First-principles data

HSE06@PBE gives Ag6GaAlF12 (silver gallium aluminum fluoride) (space group R-3m) a theoretical band gap of 2.5 eV.
PBEsol predicts that a sheet of VMo2S6 has a density of states within about 0.2 eV of the Fermi level of 0.334 states/eV per atom, a spin polarisation near the Fermi level of 45.37 % and a largest spin moment on one atom of 0.324 μB.
PW91 gives a 2D form of Ge2Bi2Te a density of states within about 0.2 eV of the Fermi level of 0.569 states/eV per atom.
PBE gives Al3GaN4 (aluminum gallium nitride) (space group P3m1) (at 4.5 GPa) a theoretical band gap of 3.3 eV. Experiment gives Al0.75Ga0.25N (alloy, wurtzite, P63mc) a band gap of 5.25 eV (film, 300 K, deep-UV photoluminescence).
PET-OMAD-S (machine-learned potential) predicts that InB7P5As3 (space group Cm) has a bulk modulus of 129 GPa.
PBEsol predicts that a 2D form of TaWS4 (tantalum tungsten sulfide) has a lattice constant a of 3.231 Å, a lattice constant b of 5.613 Å, a mean distance to the nearest neighbour of 2.415 Å and a height between the outermost atoms of 3.123 Å.
r²SCAN+D3(BJ) gives GaCu2InO4 (gallium copper indium oxide) (space group P-3m1) an energy of formation of -1.4 eV per atom.
MACE-MPA-0 (machine-learned potential) gives the Ni-Bi compound NiBi2 (space group P31m) a volume of 25 Å³ per atom.
PBE gives the Mn-Fe-Pd-Pt compound MnFe3Pd2Pt2 (space group P4mm) (keeping the MnFe3Pd2Ni2 lattice) a density of states within about 0.2 eV of the Fermi level of 0.673 states/eV per atom, a spin polarisation near the Fermi level of -35.94 % and a largest spin moment on one atom of 3.533 μB.
PET-MAD-S 1.6 (machine-learned potential) predicts that ZrN (space group Fm-3m) (on the lattice of TiN) has a longitudinal speed of sound in a polycrystal of 10.15 km/s, a transverse speed of sound in a polycrystal of 5.014 km/s and an elastic Debye temperature of 790.2 K. Experiment gives unstrained ZrN (B1, Fm-3m) a Debye temperature of 515 K (calorimetric, computed per mole of metal atoms only, low-temperature specific heat).
HSE06@PBE gives a 2D form of SnHf2S3Se3 a theoretical band gap of 1.3 eV.
PBE gives the Ni-Fe compound NiFe (space group C2/m) ((100)-plane biaxial strain: +0.75%) a density of states within about 0.2 eV of the Fermi level of 0.863 states/eV per atom, a mean Fermi velocity of 3.036 10⁵ m/s, a spin polarisation near the Fermi level of -63.42 %, a largest spin moment on one atom of 2.654 μB, an energy relative to the unstrained cell of 1.354 meV/atom and a mean in-plane stress, positive in tension of 2.727 GPa. Measurements on unstrained Fe0.5Ni0.5 (alloy, Fm-3m) find an ordered moment of 2.54 μB (single crystal, for Fe, 300 K, disordered, neutron scattering).
PBE predicts that In3AlGa2P3As3 (space group P31m) (-0.5% biaxial strain in the (0001) plane) has a lattice constant a of 7.091 Å, a lattice constant c of 13.69 Å, a density of 4.617 g/cm³, a mean distance to the nearest neighbour of 2.500 Å, a shortest distance from P to its first shell of neighbours of 2.462 Å and a longest distance from P to its first shell of neighbours of 2.584 Å.
PBE predicts that γ′-Ni3Al (space group Pm-3m) (+0.8% uniaxial strain along [001]) has a theoretical band gap of 0.0 eV. Experimentally, unstrained Ni3Al (Cu3Au type, Pm-3m) has a band gap of 0 eV (a metal, no gap).
r²SCAN predicts that GeSi3 (space group P2/m) (+2.4% biaxial strain in the (001) plane) has a theoretical smallest direct gap of 0.380 eV.
PBE gives ZrNb3O8 (zirconium niobium oxide) (space group Pmm2) (remark: doubtful: a missing or small moment may come from starting with too little spin, or none) a density of states within about 0.4 eV of the Fermi level of 0.276 states/eV per atom.
PBEsol gives a 2D form of FeI2 (iron iodide) (uniaxial ε = -2% along the shortest lattice translation) a work function of 4.8 eV.
GW (G0W0 from PBE) gives MgS2 (magnesium sulfide) (space group R-3m) a theoretical band gap of 2.4 eV.
PET-OMat-S (machine-learned potential) predicts that zinc-blende ZnS (space group F-43m) (+3% biaxial strain in the (001) plane, other dimensions held) has an energy relative to the unstrained cell of 16.28 meV/atom and a mean in-plane stress, positive in tension of 4.023 GPa.
PBEsol predicts that zinc-blende AlAs (space group F-43m) (ε_[111] = +1.5%, uniaxial) has a mean electron mass of 0.32 electron masses. Experiment gives unstrained AlAs (F-43m) an electron mass of 0.35 m_e (density-of-states, approximate).
LDA gives a 2D form of ReMoS4 (rhenium molybdenum sulfide) an energy of formation of -0.8 eV per atom.
PBEsol predicts that Li2TaNbO6 (space group R-3) has an elastic constant C13 of 104.9 GPa, an elastic constant C33 of 285.3 GPa, an elastic constant C44 of 111.3 GPa, a Poisson's ratio (Hill average) of 0.227, a longitudinal speed of sound in a polycrystal of 6.834 km/s and a transverse speed of sound in a polycrystal of 4.062 km/s.
PBEsol gives Sr2TiRuO6 (strontium titanium ruthenium oxide) (space group P4/mmm) ((001)-plane biaxial strain: -2.25%) a strain normal to the (001) plane of 1.399 %.
SevenNet-0 (machine-learned potential) gives AuPb2Si2 (space group Aea2) a shear modulus (Hill average) of 10.18 GPa and a Young's modulus (Hill average) of 29.08 GPa.